HSE06 predicts that NbS2Cl2 [C2/m] (on the r2SCAN+rVV10 structure) (remark: it relaxed far from the starting structure) has a calculated band-gap energy of 2.40 eV. In experiments on it, the band gap is 1.89 eV (single crystal, 298 K, indirect, optical absorption).
PBE gives ZnSeO3 [Pbca] an a of 6.372 Å, a unit-cell parameter b of 12.020 Å and a unit cell dimension c of 7.550 Å. Measurements on ZnSeO3 (Pbca) find a = 6.225, b = 11.976, c = 7.188 Å (diffraction, on the paper's own axes).
AM05 gives C15 HfV2 [Fd-3m] a P-wave velocity of 3.99 km s⁻¹, a vT of 0.505 km s⁻¹ and a θD of 67.8 K. In the lab, it shows a Debye temperature of 190 K (calorimetric, low-temperature specific heat).
RPBE predicts that barite (BaSO4) (remark: of the electrons alone, at long wavelengths) has a real part of the refractive index of 1.64 and a birefringence of 0.0123. Experiment gives BaSO4 (Pnma) a refractive index of 1.64 (barite, at 589.3 nm) and a size of the birefringence of 0.012 (barite, at 589 nm, approximate value).
PBE gives cubic BaTiO3 [Pm-3m] an atomic volume of 13.0 Å³ per atom. Experiment gives BaTiO3 (Pm-3m) a volume of 13.61 Å³/atom (diffraction).
PBEsol gives Heusler Co2MnSi [Fm-3m] a spin contribution to the Co magnetic moment of 1.08 μ_B and a spin contribution to the Mn magnetic moment of 2.83 μ_B. When Co2MnSi (Fm-3m) is measured, the ordered moment is 0.75 μB (Heusler, for Co) and the ordered moment is 3.6 μB (L21, for Mn).
rVV10 gives antifluorite Li2S an atomic volume of 15.4 Å³ per atom. As measured, Li2S (Fm-3m) has a volume of 15.62 Å³/atom (diffraction).
r2SCAN+D3 predicts that Bi2CdS4 [C2/m] has an a of 13.025 Å, a unit-cell parameter b of 3.972 Å, a unit cell dimension c of 14.686 Å and a unit-cell angle β of 116.27 °. Experiment gives it a = 13.12, b = 3.986, c = 14.623 Å (single crystal, 296.2 K, single-crystal X-ray diffraction, on the paper's own axes).
vdW-DF-cx gives PdCrO2 delafossite an enthalpy of formation of -1.45 eV/atom.
r2SCANh gives calcite-type MgCO3 a static relative permittivity of 6.4. When MgCO3 (R-3c) is measured, the static permittivity is 8.1 (291 K, at 0.2 MHz).
PBE predicts that EuCdGeS4 [Ama2] has an enthalpy of formation of -0.97 eV/atom.
r2SCAN+D3 predicts that green phase BaDy2CuO5 has an enthalpy of formation of -3.06 eV/atom.